{"compound": "A15 molybdenum", "method": "DFT (r2SCAN)", "magnetization M [μ_B/atom]": 0.0}
{"compound": "Al4Ag", "space_group": "R-3m", "method": "DFT (r2SCAN)", "magnetization M [μ_B/atom]": 0.0}
{"compound": "Sc3AsSe2", "space_group": "R-3m", "system": "(01-15) face", "method": "DFT (r2SCAN)", "work function φ [eV]": 2.7}
{"compound": "Tl2Hg2ZnS4", "space_group": "C2/c", "system": "carriers: holes, per-atom: 0.05", "method": "DFT (r2SCAN)", "superconducting Tc at 0.05 holes/atom (r2SCAN) [K]": 3.6, "r2SCAN superconducting transition temperature from anisotropic theory with 0.05 holes per atom [K]": 3.7, "r2SCAN λep at a hole doping of 0.05 h⁺/atom": 0.91, "logarithmic average phonon frequency ω_log at 0.05 holes per atom in r2SCAN [meV]": 5.7}
{"compound": "FeLaC2", "space_group": "Amm2", "method": "DFT (r2SCAN)", "shear modulus μ [GPa]": 82, "Young's modulus of elasticity [GPa]": 203}
{"compound": "germanium(II) sulfide", "space_group": "R-3m", "method": "hybrid DFT (HSE06)", "calculated band gap [eV]": 0.5, "experiment": "GeS (orthorhombic layered alpha-GeS, Pnma): band gap 1.56 eV (300 K, optical absorption)"}
{"compound": "Cd2CuTlSb2Se4S2", "space_group": "I-42m", "method": "DFT (r2SCAN)", "ΔEf [eV per atom]": -0.5}
{"compound": "hafnium(IV) fluoride", "space_group": "I4/mmm", "method": "optB86b-vdW", "D_calc [g cm⁻³]": 6.33, "decomposition energy ΔEd (compound minus competing phases) [meV per atom]": 120, "experiment": "HfF4 (monoclinic, C2/c): density 7.13 g/cm³"}